Simulation summary

Compound & Space group & System & Method & Volume [Å³/atom] & expt. \\
\hline
C6H16O14 & P-1 & at 4 GPa & rVV10 & 6.7 & C6H16O14 (P-1) at ambient pressure: volume 7.50 Å³/atom (295 K, diffraction) \\